C11H8O3 (C2/c): calculated and measured properties

Volume. In the lab it is 10.23 Å³/atom (291 K, diffraction). Calculations give 9.6 Å³/atom with r2SCAN+rVV10.